First-principles data

Within DFT (PBE), wurtzite InN is found to have a theoretical density of 6.658 g/cm^3, a mean distance to the closest neighbouring atom of 2.183 Å, a cell parameter a of 3.581 Å, a cell parameter along the c axis of 5.788 Å and a ⟨d⟩ from the In site to its 4 NNs of 2.185 Å. In experiments on it, the density is 6.81 g/cm³ (298 K) and a = 3.545 Å (300 K).
ZnSnAs2 [R3m, #160] was studied in DFT (PBEsol), where its theoretical density equals 5.543 g/cm^3, its mean distance to the closest neighbouring atom equals 2.497 Å, its cell parameter a equals 4.143 Å, its cell parameter along the c axis equals 20.19 Å and its shortest interatomic distance involving Sn equals 2.579 Å. In experiments on ZnSnAs2 (chalcopyrite, I-42d), the density is 5.53 g/cm³ (pycnometric).
Within DFT (PBEsol), ZrRuSi4 [Amm2, #38] is found to have a theoretical density of 5.778 g/cm^3, a mean distance to the closest neighbouring atom of 2.507 Å, a cell parameter a of 3.641 Å, a unit-cell parameter b of 3.635 Å, a cell parameter along the c axis of 13.23 Å and a ⟨d⟩ from the Ru site to its 10 NNs of 2.589 Å.
AlB5As6 [Amm2, #38] was studied in PBE+D3(BJ), where its theoretical density equals 3.957 g/cm^3, its mean distance to the closest neighbouring atom equals 1.983 Å, its cell parameter a equals 7.014 Å, its unit-cell parameter b equals 3.457 Å, its cell parameter along the c axis equals 18.36 Å and its average As-site bond length (first coordination sphere) equals 1.980 Å.
TaOTe [Cmmm, #65] was studied in DFT (PBE), where its theoretical density equals 9.545 g/cm^3, its mean distance to the closest neighbouring atom equals 2.318 Å, its cell parameter a equals 6.781 Å, its unit-cell parameter b equals 10.02 Å, its cell parameter along the c axis equals 3.322 Å and its ⟨d⟩ from the Te site to its 3 NNs equals 2.776 Å.
BaSbCl [Cc, #9] (+1.5% uniaxial strain along [010]) was studied in DFT (PBE), where its theoretical density equals 4.251 g/cm^3 and its average transverse strain equals -0.368 %.
Within DFT (PBEsol), spinel CdAl2O4 (-0.8% uniaxial strain along [001]) is found to have a theoretical density of 5.184 g/cm^3, a mean distance to the closest neighbouring atom of 1.961 Å, a minimum distance from O to its nearest neighbors of 1.937 Å, a d_max from O to its first coordination shell of 2.110 Å and an average transverse strain of 0.321 %.
Within DFT (PBEsol), CdHgTe2 [P4/mmm, #123] is found to have a theoretical density of 8.759 g/cm^3, a mean distance to the closest neighbouring atom of 2.989 Å, a cell parameter a of 4.245 Å, a cell parameter along the c axis of 5.978 Å and a ⟨d⟩ from the Hg site to its 6 NNs of 2.997 Å.
Within DFT (PBE), AgBO2 [I-42d, #122] is found to have a theoretical density of 6.597 g/cm^3, a mean distance to the closest neighbouring atom of 1.741 Å, a cell parameter a of 4.708 Å, a cell parameter along the c axis of 6.843 Å and a ⟨d⟩ from the Ag site to its 4 NNs of 2.419 Å.
Within DFT (PBEsol), fluorite-type NiSi2 (-1.5% uniaxial strain along [001]) is found to have a theoretical density of 4.881 g/cm^3, a mean distance to the closest neighbouring atom of 2.333 Å, a minimum distance from Si to its nearest neighbors of 2.333 Å, a d_max from Si to its first coordination shell of 2.333 Å and an average transverse strain of 0.660 %. Experimentally, unstrained NiSi2 (cubic, Fm-3m) has a density of 4.83 g/cm³ (298 K).
Within DFT (PBE), cubic Ag2O (-0.8% biaxial strain in the (001) plane) is found to have a theoretical density of 6.894 g/cm^3, a mean distance to the closest neighbouring atom of 2.085 Å, a minimum distance from Ag to its nearest neighbors of 2.085 Å, a d_max from Ag to its first coordination shell of 2.085 Å and a lattice strain perpendicular to the (001) planes of 1.518 %. As measured, unstrained Ag2O (cubic, Pn-3m) has a density of 7.2 g/cm³ (298 K).
NbMoSe2S2 [P3m1, #156] was studied in PBE+D3(BJ), where its theoretical density equals 5.941 g/cm^3, its mean distance to the closest neighbouring atom equals 2.476 Å, its cell parameter a equals 3.288 Å, its cell parameter along the c axis equals 12.27 Å and its ⟨d⟩ from the Nb site to its 6 NNs equals 2.516 Å.
Within DFT (PBE), AgCrS2 [R3m] is found to have a theoretical density of 5.046 g/cm^3, a mean distance to the closest neighbouring atom of 2.412 Å, a cell parameter a of 3.542 Å, a cell parameter along the c axis of 20.35 Å and a ⟨d⟩ from the Ag site to its 5 NNs of 2.737 Å. In experiments on it, a = 3.496, c = 20.53 Å (rhombohedral).
In2Al2NSb3 [Pmm2, #25] was studied in DFT (PBE), where its theoretical density equals 5.192 g/cm^3, its mean distance to the closest neighbouring atom equals 2.422 Å, its cell parameter a equals 4.030 Å, its unit-cell parameter b equals 8.745 Å, its cell parameter along the c axis equals 6.015 Å and its ⟨d⟩ from the N site to its 4 NNs equals 2.196 Å.
TaV5C4Si2 [P-3m1, #164] was studied in DFT-LDA, where its theoretical density equals 7.077 g/cm^3, its mean distance to the closest neighbouring atom equals 2.112 Å, its cell parameter a equals 2.946 Å, its cell parameter along the c axis equals 16.86 Å and its average V-site bond length (first coordination sphere) equals 2.028 Å.
Within DFT (PBE), Li2PbGa [P4/mmm, #123] is found to have a theoretical density of 6.208 g/cm^3, a mean distance to the closest neighbouring atom of 2.935 Å, a cell parameter a of 4.845 Å, a cell parameter along the c axis of 3.313 Å and a ⟨d⟩ from the Ga site to its 8 NNs of 2.935 Å.
Within DFT-LDA, HfZr2Se6 [P-3m1, #164] is found to have a theoretical density of 6.955 g/cm^3, a mean distance to the closest neighbouring atom of 2.744 Å, a cell parameter a of 4.300 Å, a cell parameter along the c axis of 12.45 Å and a ⟨d⟩ from the Se site to its 4 NNs of 2.803 Å.
layered LiTiO2 [R-3m] was studied in DFT (PBEsol), where its theoretical density equals 4.069 g/cm^3, its mean distance to the closest neighbouring atom equals 2.055 Å, its cell parameter a equals 2.878 Å, its cell parameter along the c axis equals 14.82 Å and its ⟨d⟩ from the Ti site to its 6 NNs equals 2.040 Å. In experiments on LiTiO2 (Fm-3m), the density is 3.8 g/cm³ (powder, cubic, disordered Li and Ti).
Within PBE+D3(BJ), AgGaSeTe [R3m, #160] is found to have a theoretical density of 6.423 g/cm^3, a mean distance to the closest neighbouring atom of 2.570 Å and a cell parameter a of 3.676 Å.
Within DFT (PBE), CaSnS3 [P4mm, #99] is found to have a theoretical density of 3.127 g/cm^3, a mean distance to the closest neighbouring atom of 2.543 Å, a cell parameter a of 4.668 Å, a cell parameter along the c axis of 6.213 Å and a ⟨d⟩ from the Sn site to its 5 NNs of 2.526 Å.
B2 TiPt [Pm-3m] was studied in DFT (PBEsol), where its theoretical density equals 13.04 g/cm^3, its mean distance to the closest neighbouring atom equals 2.719 Å, its cell parameter a equals 3.140 Å and its ⟨d⟩ from the Ti site to its 8 NNs equals 2.719 Å. As measured, it has a = 3.192 Å (diffraction).
Al4SbAs3 [P-43m, #215] (-0.75% biaxial strain in the (001) plane) was studied in DFT (PBE), where its theoretical density equals 3.783 g/cm^3, its mean distance to the closest neighbouring atom equals 2.516 Å, its minimum distance from Sb to its nearest neighbors equals 2.623 Å, its d_max from Sb to its first coordination shell equals 2.623 Å and its lattice strain perpendicular to the (001) planes equals 0.701 %.
NbMo2WS8 [Imm2, #44] was studied in PBE+D3(BJ), where its theoretical density equals 5.715 g/cm^3, its mean distance to the closest neighbouring atom equals 2.409 Å, its cell parameter a equals 3.189 Å, its unit-cell parameter b equals 23.89 Å, its cell parameter along the c axis equals 5.531 Å and its ⟨d⟩ from the W site to its 6 NNs equals 2.409 Å.
HfTiO4 [P-421m, #113] was studied in DFT (PBEsol), where its theoretical density equals 7.088 g/cm^3, its mean distance to the closest neighbouring atom equals 1.969 Å, its cell parameter a equals 4.704 Å, its cell parameter along the c axis equals 6.149 Å and its ⟨d⟩ from the Ti site to its 6 NNs equals 1.971 Å. As measured, HfTiO4 (Pbcn) has a density of 7.21 g/cm³.
Within DFT (PBEsol), δ-Ni2Si is found to have a theoretical density of 7.585 g/cm^3, a mean distance to the closest neighbouring atom of 2.300 Å, a cell parameter a of 4.916 Å, a unit-cell parameter b of 3.698 Å, a cell parameter along the c axis of 7.007 Å and a ⟨d⟩ from the Ni site to its 13 NNs of 2.520 Å. In the lab, it shows a density of 7.23 g/cm³ (orthorhombic) and a = 5.001, b = 3.727, c = 7.054 Å (powder, Guinier X-ray diffraction, on the paper's own axes).
WVO4 [P-6m2, #187] was studied in PBE+D3(BJ), where its theoretical density equals 7.500 g/cm^3, its mean distance to the closest neighbouring atom equals 2.002 Å, its cell parameter a equals 2.793 Å, its cell parameter along the c axis equals 9.791 Å and its ⟨d⟩ from the V site to its 6 NNs equals 1.967 Å.
Within DFT (PBE), MnGa4 [Im-3m, #229] (-1% uniaxial strain along [110]) is found to have a theoretical density of 6.294 g/cm^3, a mean distance to the closest neighbouring atom of 2.426 Å, a minimum distance from Ga to its nearest neighbors of 2.418 Å, a d_max from Ga to its first coordination shell of 2.437 Å and an average transverse strain of 0.233 %.
MnMo2CoGe2 [P3m1, #156] was studied in DFT (PBEsol) (remark: doubtful), where its theoretical density equals 9.206 g/cm^3.
Ta2Si3C5 [R3m, #160] was studied in DFT (PBEsol), where its theoretical density equals 6.924 g/cm^3, its mean distance to the closest neighbouring atom equals 1.797 Å, its cell parameter a equals 3.143 Å, its cell parameter along the c axis equals 42.56 Å and its average Ta-site bond length (first coordination sphere) equals 2.080 Å.
GeSb2Te4 [I-4m2, #119] was studied in rev-vdW-DF2, where its theoretical density equals 6.167 g/cm^3, its mean distance to the closest neighbouring atom equals 3.005 Å, its cell parameter a equals 6.087 Å, its cell parameter along the c axis equals 12.01 Å and its shortest interatomic distance involving Ge equals 2.953 Å. When GeSb2Te4 (stable, layered, R-3m) is measured, the density is 6.467 g/cm³ (calculated from lattice parameters).
Within DFT (PBEsol), Co4N [P-43m, #215] is found to have a theoretical density of 8.308 g/cm^3, a mean distance to the closest neighbouring atom of 1.740 Å, a cell parameter a of 3.682 Å and an average Co-site bond length (first coordination sphere) of 1.740 Å.
Within PBE+D3(BJ), Se [Pm-3m, #221] (started as R-3m) is found to have a theoretical density of 6.029 g/cm^3, a mean distance to the closest neighbouring atom of 2.791 Å, a cell parameter a of 2.791 Å and a shortest interatomic distance involving Se of 2.791 Å. In experiments on Se (grey, P3121), the density is 4810 kg/m³.